First-principles data

Q: What does LC-ωPBE give for ordered Mg$_{0.2}$Cd$_{0.4}$Hg$_{0.4}$Se [#160] (remark: doubtful: differences from other cells or methods may come from unequal k-meshes, smearings or other settings)?
A: The calculated minimum direct band gap is 6.322 eV.

Q: What does PET-OMAD-S+D3(BJ) (machine-learned potential) give for H$_{6}$S$_{2}$IBr [#160]?
A: The E$_{form}$ is -0.35 eV/atom.

Q: What does MACE-MPA-0 (machine-learned potential) give for Sr$_{2}$Cu [#225]?
A: The atomic volume is 36.6 Å³ per atom.

Task: estimate the PBEsol+DMFT result for LaTi$_{2}$Si$_{2}$N [#139].
Answer: maximum PM-phase persistent d-shell moment 0.348 μ_B, largest instantaneous d-shell moment m$_{inst}$ 1.702 μ_B and quasiparticle mass enhancement factor m*/m$_{b}$ 1.306

Task: estimate the HSE06 hybrid DFT result for PdPtGe [#129].
Answer: calculated electronic band gap 0.00 eV

When LaVO4 (P21/c) is measured, the highest zone-centre phonon is 882 cm⁻¹ (single crystal, polarized Raman).
Q: What does r2SCAN meta-GGA give for LaVO$_{4}$ (lanthanum vanadate) [#88] (C2/c starting geometry) (remark: without LO-TO splitting)?
A: The highest-frequency Γ mode without LO–TO splitting is 849 cm^-1.

Q: What does r²SCAN+SOC give for Ba$_{2}$Zn$_{3}$ [#166]?
A: The E$_{form}$ is -0.11 eV/atom.

Q: What does PET-MAD-S 1.6 (machine-learned potential) give for Pd3PtGeSi3 [P4mm]?
A: The atomic volume is 14.7 Å³ per atom.

Task: estimate the PET-MAD-S 1.6 (machine-learned potential) result for NaAg$_{2}$AlF$_{6}$ [#225].
Answer: atomic volume 12.3 Å³ per atom

Q: What does TPSSh give for K$_{3}$P (potassium phosphide) [#194]?
A: The atomic volume is 36.1 Å³ per atom.

Task: estimate the DFT (PBEsol) result for BaPdO3 [C2/m].
Answer: atomic volume 14.6 Å³ per atom

Q: What does PET-OMAD-S+D3(BJ) (machine-learned potential) give for LiHfPdGa [#216]?
A: The G$_{VRH}$ is 52.76 GPa, the modulus of elasticity (Hill average) is 139.9 GPa, the elastic constant C$_{11}$ is 166.0 GPa, the elastic constant C$_{12}$ is 117.5 GPa, the elastic constant C$_{44}$ is 88.16 GPa and the Poisson's ratio (Hill) is 0.326.

Q: What does DFT (PBEsol) give for ordered Sc$_{0.5}$Al$_{0.5}$BN$_{2}$ [#6]?
A: The average high-frequency dielectric constant is 6.160, the n$_{avg}$ (long-wavelength limit, mean over directions) is 2.482 and the lowest zone-centre optic mode frequency (negative when imaginary) is 62.92 cm^-1.

Task: estimate the HSE06 hybrid DFT result for PtPd3 [R-3m].
Answer: atomic volume 14.9 Å³ per atom

Task: estimate the B3LYP result for ordered In$_{0.75}$Al$_{0.25}$P$_{0.25}$As$_{0.75}$ [#25] (remark: without LO-TO splitting).
Answer: highest-frequency Γ mode without LO–TO splitting 371 cm^-1

Q: What does rev-vdW-DF2 give for Ra$_{2}$AsI [#166]?
A: The bulk modulus B$_{0}$ is 25 GPa.

Task: estimate the DFT (PBEsol) result for BeZnPb2N4 [I-4].
Answer: elastic constant C$_{44}$ 93.72 GPa, Poisson's ratio (Hill) 0.291, polycrystalline longitudinal elastic wave velocity v$_{l}$ 5.068 km/s, isotropic aggregate V$_{S}$ 2.750 km/s and Debye temperature from elastic constants 387.6 K

Task: estimate the HSE06 hybrid DFT result for Mg$_{4}$Te$_{5}$O$_{3}$ [#146] (remark: doubtful: it includes the strain energy of another functional's geometry).
Answer: energy relative to the composition-weighted average of MgO$_{2}$ and MgTe$_{2}$ in their Pa$\bar{3}$ forms 123.1 meV per atom

Q: What does r2SCAN meta-GGA give for ScWN$_{3}$ [#11]?
A: The atomic volume is 13.9 Å³ per atom.

Q: What does DFT (PBEsol) give for ordered AlP$_{0.25}$As$_{0.75}$ [#38]?
A: The polycrystalline longitudinal elastic wave velocity v$_{l}$ is 6.197 km/s, the isotropic aggregate V$_{S}$ is 3.477 km/s and the Debye temperature from elastic constants is 409.8 K.

Q: What does DFT (PBEsol) give for SrSbNO$_{2}$ [#46]?
A: The lowest zone-centre optic mode frequency (negative when imaginary) is -64.95 cm^-1.

Q: What does r2SCAN meta-GGA give for Ti$_{2}$NbSi$_{3}$ [#187]?
A: The E$_{form}$ is -0.41 eV/atom.

Task: estimate the PET-OMat-S (machine-learned potential) result for ErRh2PtB [P4/mmm].
Answer: bulk modulus B$_{0}$ 188 GPa

Measurements on unstrained BaF2 (Fm-3m) find a volume of 19.86 Å³/atom (diffraction).
Q: What does PET-OMAD-S (machine-learned potential) give for cubic barium fluoride ((001) biaxial strain, ε = -1%)?
A: The atomic volume is 19.3 Å³ per atom.

Q: What does DFT (PBEsol) give for ordered Mg$_{0.5}$Cd$_{0.25}$Zn$_{0.25}$Se [#115] ((110) biaxial strain, ε = +2%)?
A: The atomic volume is 25.9 Å³ per atom.

Q: What does DFT (PBEsol) give for Ba1 O7 Te2 Zn1 [No. 40] (-2% biaxial strain in the (001) plane)?
A: The calculated electronic band gap is 1.87 eV.

Task: estimate the DFT (PBEsol) result for NaBaAlH$_{6}$ [#216] (remark: without LO-TO splitting).
Answer: highest-frequency Γ mode without LO–TO splitting 1480 cm^-1

Q: What does r²SCAN+D3(BJ) give for Cs$_{6}$OS$_{2}$ [#164]?
A: The CBM effective mass is 0.48 m0.

Task: estimate the PBEsol+DMFT result for TiSeHI [#160].
Answer: maximum PM-phase persistent d-shell moment 0.045 μ_B and largest instantaneous d-shell moment m$_{inst}$ 1.536 μ_B

Task: estimate the r²SCAN+D3(BJ)-ATM result for Cs$_{2}$CdS$_{2}$ [#72].
Answer: CBM effective mass 0.31 m0

Task: estimate the DFT (PBEsol) result for ordered Ge$_{0.625}$Sn$_{0.375}$ [#115].
Answer: lowest zone-centre optic mode frequency (negative when imaginary) 34.09 cm^-1, κ$_{l}$,avg (300 K) 10.23 W/(m K), lattice thermal conductivity κ$_{⊥}$ (normal to c) at 300 K 11.80 W/(m K) and mean κ$_{lat}$ of the monoisotopic crystal at T = 300 K 10.74 W/(m K)

Task: estimate the MACE-MPA-0 (machine-learned potential) result for Sr$_{2}$Pd [#139].
Answer: elastic constant C$_{44}$ 6.96 GPa, Poisson's ratio (Hill) 0.293, polycrystalline longitudinal elastic wave velocity v$_{l}$ 2.797 km/s, isotropic aggregate V$_{S}$ 1.513 km/s and Debye temperature from elastic constants 153.0 K